According to PBE+U, Ba2ZrMnO6 (space group Fm-3m) has a volume per atom of 13.5 Å³ per atom.
Measurements on K3Sb (P63/mmc) find a volume of 42.02 Å³/atom (diffraction). According to LDA, hexagonal potassium antimonide has a volume per atom of 38.7 Å³ per atom.
When Sr2Mn2O5 (Pbam) is measured, the volume is 12.58 Å³/atom (diffraction). At the CHGNet 0.3.0 (machine-learned potential) level, Sr2Mn2O5 (space group P4/mmm) (started as P4/mmm) (remark: not the ground state) shows a volume per atom of 13.4 Å³ per atom.
According to PBE, Li10Pr2Fe (space group Fmmm) has a volume per atom of 21.1 Å³ per atom.
At the PBE level, Mg7Dy13Co4 (space group R3m) shows a volume per atom of 25.2 Å³ per atom.
According to PET-OMat-S (machine-learned potential), NaLiTa2O4 (space group P-3m1) (under biaxial strain of -0.8% in the (0001) plane) has a volume per atom of 10.3 Å³ per atom.
In the lab, GaN (P63mc) shows a volume of 11.52 Å³/atom (diffraction). At the PET-OMat-S (machine-learned potential) level, wurtzite gallium nitride (space group P6_3mc) shows a volume per atom of 11.8 Å³ per atom.
At the PBEsol level, In2GaNAs2 (space group P3m1) shows a volume per atom of 22.7 Å³ per atom.